First-principles data

EuIn2Si2 (P4mm), +1.2% uniaxial strain along [001] by PET-OMat-S (machine-learned potential) → V/N 29.4 Å^3/atom
CsCl-type CuZr, +1% biaxial strain in the (111) plane by PET-OMat-S (machine-learned potential) → V/N 17.6 Å^3/atom
cubic calcium titanium trioxide, started as Pm-3m by SevenNet-l3i5 (machine-learned potential) → V/N 11.8 Å^3/atom; vs expt.: CaTiO3 (Pnma): volume = 11.18 Å³/atom (298 K, diffraction)
TaWCo6 (P-6m2), -3% uniaxial strain along [0001] by PET-OMat-S (machine-learned potential) → V/N 11.6 Å^3/atom
Hf3GeO8 (P2/m), at 3 GPa by PET-MAD-S 1.6 (machine-learned potential) → V/N 11.6 Å^3/atom
LaY3O6 (R-3), R3 order with 12% unlike pairs by DFT-PBEsol → V/N 14.9 Å^3/atom
SnO2 (tin(IV) oxide) (P4_2/nmc) by DFT-PBE → V/N 11.9 Å^3/atom; vs expt.: SnO2 (P42/mnm): volume = 11.92 Å³/atom (diffraction)
Sn2SiGeO8 (Pmmm), +1% biaxial strain in the (001) plane by PET-OMAD-S (machine-learned potential) → V/N 10.7 Å^3/atom
Sr2TiFeO6 (P4/mmm) by DFT-PBEsol → V/N 11.2 Å^3/atom
Cd2Zn3S3Se2 (R3m) by DFT-r2SCAN → V/N 23.1 Å^3/atom
Na2GeO3 (sodium metagermanate) (Cmc2_1) by PET-OMat-S (machine-learned potential) → V/N 14.4 Å^3/atom; vs expt.: volume = 13.78 Å³/atom (diffraction)
Pb2ZrTiO6 (P4/mmm) by DFT-PBEsol → V/N 13.2 Å^3/atom